Calculated properties

compound; space group; case; functional; remark; result; measured
hexagonal Y3MnAl3Ge2 (yttrium manganese aluminum germanide); P-62m, hexagonal; (10-10) facet, film 11.9 angstroms in thickness; MS0; not the ground state; "density of states within about 0.2 eV of the Fermi level 0.378 states/eV per atom; spin polarisation near the Fermi level -48.07 %; largest spin moment on one atom 3.082 μB"; -
In3Al5P6Sb2; Cm; neutral P vacancy (site 1 of 6), 48-atom cell; DFT-PBEsol; -; density of states within about 0.4 eV of the Fermi level 0.114 states/eV per atom; -
orthorhombic Fe-Co-Pt-Ni compound Fe3Co2Pt4Ni; Pmm2, orthorhombic; (110) facet, film 8.6 angstroms in thickness; MACE-MPA-0 (machine-learned potential); -; surface energy 1.79 J/m2; -
Fr2ThI6; P-3m1; (10-10) surface, 7.3 Å film; DFT-r2SCAN; -; calculated smallest direct gap 3.537 eV; -
tetragonal Ti-Mo-Au compound Ti2MoAu; P4/mmm, tetragonal; (110) facet, film 9.1 angstroms in thickness; HSEsol; -; density of states within about 0.2 eV of the Fermi level 0.512 states/eV per atom; -
tetragonal MgCu6Si2 (magnesium copper silicide); P4/mmm, tetragonal; neutral interstitial Mg, 36-site supercell; rev-vdW-DF2; -; density of states within about 0.4 eV of the Fermi level 0.275 states/eV per atom; -
In2Al3Sb5; Imm2; (010) surface, 11.1 Å film; r2SCAN+rVV10; -; electron affinity 4.09 eV; -
cubic gadolinium oxide (Gd2O3); Ia-3, cubic; -; DFT-PBEsol; -; lattice constant a 10.72 Å; a = 10.815 Å (single crystal, 300 K, single-crystal X-ray diffraction)
KNiRhCl6; P312; neutral Cl interstitial, 27-atom cell; DFT-r2SCAN; -; "net spin moment of the cell 6.999 μB; largest spin moment on one atom 1.587 μB"; -
orthorhombic MnTeMoO6; P21212, orthorhombic; -; DFT-r2SCAN; not the ground state; largest spin moment on one atom 4.340 μB; -
monoclinic Re3Cl8F; Cm, monoclinic; two widely spaced dopants; r2SCAN+rVV10; doubtful: the reference from which the result counts may be unsound; interaction energy of the pair (negative for attraction) -0.379 eV; -
Au2Al; Cmc21; -; DFT-PBEsol; -; formation energy -0.34 eV/atom; Au2Al (γ): formation enthalpy -104.7 kJ/mol